rVV10 predicts that PdSe2 in P21/c (-3% biaxial strain in the (010) plane, other dimensions held) has an E(ε) − E(0) of 15.94 meV atom⁻¹ and an average in-plane normal stress (+ tensile, − compressive) of -3.980 GPa.
GW (G0W0@r²SCAN) predicts that trigonal CdHg₃Zn₄Se₈ in P3m1 (-0.8% biaxial strain in the (10-10) plane) has a calculated direct band gap of 0.536 eV.
PBEsol gives Mg4ZnSe5 in R3m (remark: without LO-TO splitting) a top zone-centre optical mode of 329 cm⁻¹.
PBEsol gives tetragonal hafnium silicon selenide in P4/nmm a lowest optical phonon frequency at Γ (imaginary shown as negative) of 96.60 cm⁻¹.
MS-PBEl predicts that rhombohedral In₅PAs₄ in R3̄m (remark: doubtful) has an electronic density of states near the Fermi level (within about 0.2 eV) of 0.495 states/eV per atom.
PBEsol+SOC predicts that Sr2CuFeO3Se in P4/nmm has an electronic density of states near the Fermi level (within about 0.4 eV) of 0.396 states/eV per atom, a maximum site-projected spin moment of 3.502 μ_B and a magnitude of the largest atomic orbital magnetic moment of 0.068 μ_B. As measured, it has an ordered moment of 4.07 μB (for Fe, 1.5 K, neutron powder diffraction).
PBEsol predicts that MgZn3O4 in Pm (+0.75% uniaxial strain along [001]) has a d_max from O to its first coordination shell of 1.993 Å and an avg. transverse strain εT of -0.273 %.
PBEsol predicts that hexagonal vanadium(II) selenide in P6₃/mmc (+1.2% biaxial strain in the (10-10) plane) (remark: not the ground state) has an average volume per atom of 16.8 Å³/atom. When unstrained VSe (P63/mmc) is measured, the volume is 16.59 Å³/atom (diffraction).
HSE06 predicts that tetragonal MoAu₈ in I4/mmm (on the lattice of MoIr8) has a calculated band gap Eg of 0.00 eV.
PBEsol predicts that AgCu in R-3m (-1.5% uniaxial strain along [0001]) has an electronic density of states near the Fermi level (within about 0.2 eV) of 0.286 states/eV per atom, a mean carrier speed at the Fermi energy of 12.10 10⁵ m/s, an E(ε) − E(0) of 1.955 meV atom⁻¹ and a uniaxial tensile stress (negative in compression) of -2.683 GPa.
r²SCAN predicts that cubic IrIn₂ in Fm3̄m (on the lattice of IrPb2) has an electronic density of states near the Fermi level (within about 0.2 eV) of 0.521 states/eV per atom, a mean carrier speed at the Fermi energy of 7.846 10⁵ m/s, a shear modulus (VRH average) of 29.31 GPa, an aggregate Young's modulus Y (VRH) of 74.02 GPa, a C11 of 88.90 GPa and a C12 of 33.61 GPa.
EAM (force field) predicts that tetragonal Ta₅Pd in P4/mmm has an average volume per atom of 17.9 Å³/atom.
PET-MAD-S 1.6 (machine-learned potential) predicts that orthorhombic Hg₄SiGe₃ in Pmm2 has a formation energy per atom of 0.23 eV/atom.
MS1 gives B11 TiCu (+2.25% shear strain between [001] and [100]) an electronic density of states near the Fermi level (within about 0.2 eV) of 0.582 states/eV per atom and a mean carrier speed at the Fermi energy of 3.771 10⁵ m/s.
r²SCAN predicts that orthorhombic InAu₂Bi in Pmma has an average volume per atom of 24.3 Å³/atom.
SevenNet-l3i5 (machine-learned potential) predicts that V2MoGe2 in P4/mbm (+2% biaxial strain in the (110) plane) (remark: doubtful: it relaxed to a cell whose proportions differ from the given one's by over 8%) has an average volume per atom of 15.0 Å³/atom.